Simulation summary

Calculations on a vacancy of Zr next to interstitial H in HfZrO4 [Pc] (polar orthorhombic phase, Hf and Zr in alternate (001) planes, charge -3, atom: O with 2 Hf at 2.06 to 2.09 Å and 1 Zr at 2.13 Å, 2.3 Å from the defect) with r2SCAN ΔSCF (remark: such values missed their lab check) yield a ΔEB(O 1s) relative to the same site in the perfect lattice of -1.22 eV, a ΔEB(O 1s) relative to the perfect-crystal O site average of -0.99 eV, an initial-state term of ΔEB(O 1s) (defective minus perfect crystal, same site) of -1.16 eV and a core-hole screening component of the oxygen 1s XPS chemical shift vs. the same crystallographic site in the defect-free crystal of -0.06 eV.

Calculations on the gas-phase dissociative ionization e⁻ + SiH(vinyl) → SiH + C2H3⁺ + 2 e⁻ with r2SCAN-D4//ωB97X-D3(BJ) (remark: not checked against measurements) yield an Eth (thermochemical, 0 K) of 12.13 eV.

Calculations on rock-salt YBi [Fm-3m] with DFT-r2SCAN (remark: without dispersion, so weakly bound layers or chains may lie too far apart) yield a unit-cell edge length a of 6.323 Å. Measurements on it find a = 6.261 Å.

With r2SCAN+rVV10, we obtain for wurtzite ZnO with Ca on 25% of the cation sites ((0001) film at 0% biaxial strain, one quasi-random Zn36Ca12O48 cell) a mean Bader charge on Zn atoms of 1.27 e, a mean Bader charge on Ca atoms of 1.54 e and a mean Bader charge on O atoms of -1.34 e.

With r2SCAN+rVV10, we obtain for the reaction GaCH3(g) → GaCH3* (adsorption of a growth species) on H-covered GaP(001)-2×2 (one H on each dimer, 1.18 nm² cell) a shortest bond from the adsorbed Ga to the surface's P of 2.44 Å, a Hirshfeld charge of the adsorbed Ga atom of 0.22 e and a Hirshfeld charge of the adsorbed C atom of -0.25 e.

With r2SCAN+rVV10 in VASP, we obtain for GaEt3 adsorbed on bare Ir(111) (coverage 0.98 per nm², reacted: split into GaC2H5 (on Ir) and 2 × C2H5 (on Ir), 2 Ga-C bonds opened) (remark: this method missed its lab check) an energy of reactive adsorption from the gas phase, negative for exothermic adsorption of -3.80 eV.

With rev-vdW-DF2, we obtain for *Rh(CH2CHCH2)(CO)2 → *Rh(CH2CHCH)(CO)2 + *H over Rh(111) (remark: this method missed its lab check) an activation barrier relative to the adsorbed reactant of 0.69 eV and a transition-state energy referenced to the vapour-phase reactant of -2.58 eV.

With transition-state theory on ωB97M-V//r2SCAN+rVV10, we obtain for the reaction O-[C3H9Si]* + Mo(NtBu)2(NMe2)2 → O-Mo(NtBu)2(NMe2)* + [C3H9Si]NMe2 (Mo(NtBu)2(NMe2)2 = bis(tert-butylimido)bis(dimethylamido)molybdenum) at a full inhibitor layer of (dimethylamino)trimethylsilane (bound by SiMe3(NMe2) + H* → SiC3H9* + C2H7N; 2.7 per nm²), less one molecule per cell, on amorphous Al2O3 with 7.2 OH per nm² (1.11 nm² cell, gas at 10 Pa) (remark: not checked against measurements; crowded by its periodic images; one patch of a glass that a learned potential made; the slab has a lower form; with estimated vibrations) a decadic logarithm of the rate coefficient in s⁻¹ for reaction out of the adsorbed state at 250 °C of -4.5.

With RPBE//rev-vdW-DF2, we obtain for the reaction Ru(dmbd)(CO)* → Ru(CO)* + dmbd* on Ru/Si-terminated CsCl-type RuSi(110) (dmbd: 2,3-dimethylbutadiene) an activation barrier relative to the adsorbed reactant of 2.02 eV.

With ωB97X-D3(BJ), we obtain for TaF5 + HCOOH → Ta(HCOO)F4 + HF (gas-phase protonolysis) a length of the new tantalum–oxygen bond in the first reaction product of 2.16 Å, a MBO(Ta–O) for the new bond in the first product of 1.14, a Hirshfeld charge of Ta in the first product of 0.94 e, a newly formed H–F bond distance in product 2 of 0.93 Å and a BO_Mayer(H–F) of the new bond in product 2 of 0.97.

Calculations on solid Cu(tfac)2 (molecular crystal, space group P-1, 1 formula unit per primitive cell) with r2SCAN+rVV10//rev-vdW-DF2 (remark: the same calculation in rev-vdW-DF2 missed its lab check on differences between like compounds) yield a static energy of sublimation ΔE_sub, phonons and molecular vibrations excluded of 149.7 kJ/mol and a molar sublimation enthalpy Δ_subH_m(298 K) of 143.3 kJ/mol.

With scalar-relativistic ωB97M-V, we obtain for the isolated neutral O–Ru diatomic system (lowest electronic state found, spin-unrestricted) (remark: unlike r2SCAN's) a net number of unpaired spins at a separation of 0.6 Å of 0.00, a net number of unpaired spins at a separation of 1.3 Å of 0.00 and a net number of unpaired spins at a separation of 1.5 Å of 2.